First-principles data

karrooite (MgO5Ti2)
functional: r2SCAN
remark: without LO-TO splitting
top zone-centre optical mode: 790 1/cm
experiment: highest zone-centre phonon = 784 cm⁻¹ (at room temperature, by Raman spectroscopy, on a powder)

Bi2HgRb4 [R-3m, No. 166]
functional: r2SCAN+rVV10
remark: without LO-TO splitting
top zone-centre optical mode: 162 1/cm

Li2NiO2 [Immm, No. 71]
functional: r2SCAN+U
remark: without LO-TO splitting
top zone-centre optical mode: 636 1/cm

AsAuO8P2 [C2/m, No. 12]
functional: r2SCAN
remark: has imaginary modes; without LO-TO splitting
top zone-centre optical mode: 1301 1/cm

K2O4Zn3 [C2/c, No. 15]
functional: r2SCAN
remark: without LO-TO splitting
top zone-centre optical mode: 641 1/cm

Bi2CaO8Ru [P2/m, No. 10]
functional: r2SCAN
remark: without LO-TO splitting
top zone-centre optical mode: 641 1/cm

Ga2NiSe4 [P-3m1, No. 164]
functional: r2SCAN+rVV10
remark: without LO-TO splitting
top zone-centre optical mode: 316 1/cm

AsGeSe [Pnna, No. 52]
functional: r2SCAN+rVV10
remark: without LO-TO splitting
top zone-centre optical mode: 323 1/cm

GeTe [Pmmn, No. 59]
functional: r2SCAN+rVV10
remark: has imaginary modes; without LO-TO splitting
top zone-centre optical mode: 109 1/cm
experiment: GeTe (rhombohedral, R3m): highest zone-centre phonon = 122 cm⁻¹ (A1 mode, Raman)

Ag3Cu3P2S8 [P1, No. 1]
functional: r2SCAN
remark: without LO-TO splitting
top zone-centre optical mode: 513 1/cm

perovskite CrO3Tb
functional: r2SCAN+U
remark: without LO-TO splitting
top zone-centre optical mode: 709 1/cm

HfO4Sr2 [P42/ncm, No. 138]
functional: r2SCAN
remark: without LO-TO splitting
top zone-centre optical mode: 822 1/cm